Computed values

L12 Au₃Ag / PBE / calculated band gap: 0.00 eV
GaBNSb (space group P3m1), (11-20) surface, 8.6 Å film / MS2 / calculated band gap: 0.00 eV
barium hydride (space group Pnma, No. 62), (010) surface, film thickness 8.2 Å / PBE0 / calculated band gap: 4.06 eV
Al₃Mg₅ (space group Amm2, No. 38) / LDA / calculated band gap: 0.00 eV
MnNiAlSi (space group F-43m), (110) surface, 8.0 Å film / PBEsol / calculated band gap: 0.00 eV
thallium hexachlorostannate (space group Fm-3m, No. 225), (111) surface, film thickness 11.9 Å / HSE06@PBE / calculated band gap: 3.81 eV
In9Ga3Se9TeS2 (space group P31m) / HSE06@PBE / calculated band gap: 0.99 eV
corundum-type In2O3 (space group R-3c), (0001) surface, 9.7 Å film / PBEsol / calculated band gap: 1.45 eV; vs lab value: bulk In2O3 (corundum (α), R-3c): optical gap 3.7 eV
Mo₂W₅ (space group C2/m, No. 12) / PBEsol / calculated band gap: 0.00 eV
GeSb₂S₂Te₂ (space group R3m, No. 160), free-standing 2D crystal, thickness of 2 layers / rev-vdW-DF2 (remark: doubtful: the gap is so narrow that the bands may be crossed or inverted) / calculated band gap: 0.02 eV
MoSeTe, free-standing 2D crystal / PBEsol / calculated band gap: 1.40 eV
FePd₃ (space group Pmmn, No. 59), (100) surface, film thickness 4.4 Å / PBE / calculated band gap: 0.00 eV; vs lab value: bulk FePd3 (Pm-3m): band gap 0 eV (a metal, no gap)
ZrS3, sheet / PBEsol / calculated band gap: 0.99 eV
BiPO4 (space group Cmcm), (001) surface, 10.8 Å film / PBEsol / calculated band gap: 3.87 eV; vs lab value: bulk BiPO4 (P21/c): band gap 4.49 eV (powder, diffuse reflectance)
Mg₃SSe₂ (space group P3m1, No. 156), (11-20) surface, film thickness 8.3 Å / HSE06@PBE / calculated band gap: 3.76 eV
ordered GeS₀.₅Se₀.₂₅Te₀.₂₅ (space group Pm, No. 6), free-standing 2D crystal, layer count 1 / HSE06@PBE / calculated band gap: 0.66 eV
WZ aluminum arsenide, (10-10) surface, film thickness 10.5 Å / PBE+D3(BJ) / calculated band gap: 1.57 eV; vs lab value: bulk AlAs (F-43m): band gap 2.16 eV (298 K)
ordered Ga₀.₅Al₀.₅N (space group P3m1, No. 156), (11-20) surface, film thickness 7.9 Å / PBE0@PBE / calculated band gap: 4.14 eV
Ti₂PbBaO₆ (space group P4mm, No. 99) / PBE0 / calculated band gap: 3.86 eV
SiGe₂N₄ (space group P2₁/m, No. 11) / HSE06@PBE / calculated band gap: 4.40 eV
ordered Zr₀.₂Ti₀.₈N (space group I4/m, No. 87), (001) surface, film thickness 6.5 Å / PBE / calculated band gap: 0.00 eV
rock-salt tin selenide (space group Fm-3m, No. 225), (001) surface, film thickness 15.0 Å / HSE06 / calculated band gap: 0.37 eV; vs lab value: bulk SnSe (Pnma): band gap 0.9 eV (approximate)
AlZnPdSc (space group F-43m, No. 216), (110) surface, film thickness 6.8 Å / PBEsol / calculated band gap: 0.00 eV
niobium diselenide (space group P6₃/mmc, No. 194), free-standing 2D crystal, thickness of 5 layers / PBEsol / calculated band gap: 0.00 eV; vs lab value: bulk NbSe2 (P63/mmc): band gap 0 eV (a metal, no gap)